Calculated properties

crystal	space group	case	method	remark	result	observed
Cu₂SiTeS₂	Imm2, orthorhombic	-	r2SCAN	with spin-orbit coupling	energy above the convex hull of competing phases 31 meV per atom	-
Ti₂IrAl₃	P6₃/mmc, hexagonal	-	r2SCAN	-	average volume per atom 15.5 Å3/atom	-
MgSb2O6	P42/mnm	-	HSE06	-	theoretical smallest direct gap 3.30 eV; theoretical band gap in the presence of spin-orbit coupling 3.31 eV; theoretical density 6.02 g/cm^3; energy above the convex hull of competing phases -141 meV per atom	optical gap 4.05 eV (the middle of three measurements from 3.86 to 4.3 eV, at an unstated temperature), band gap 4.05 eV (powder, UV-vis diffuse reflectance), density 5.99 g/cm³ (byströmite, calculated from X-ray cell)
KCu2NbS4	Ama2	-	DD-r²SCANH with spin-orbit coupling	-	DD-r²SCANH E_g(min. direct) − E_g(fundamental) 0.03 eV	-
Ni3Bi2Sb	Cmcm	-	r2SCAN	-	average volume per atom 18.6 Å3/atom	-
rhombohedral SrUO₄	-	-	HSE06	or more	maximum eigenvalue of the electron effective mass tensor at the HSE06 level 50 mₑ	-
CaTh₃N₄	P6₃/mmc, hexagonal	no spin	r2SCAN	-	theoretical density 9.60 g/cm^3; cohesive energy per atom 6.52 eV per atom; DOS at the Fermi level 0.287 per eV per atom	-
Co2ZnSi	Fm-3m	(110) surface	r2SCAN	on (110), next to Co	H₂O dissociation barrier starting from the gas-phase molecule at the r2SCAN level 0.58 eV; r²SCAN barrier height ΔE‡ for dissociating adsorbed H₂O 0.91 eV; transition-state (TS) energy for H₂O splitting at the r2SCAN level 0.583 eV; r2SCAN dissociative adsorption energy of H₂O (adjacent fragments) -0.34 eV	-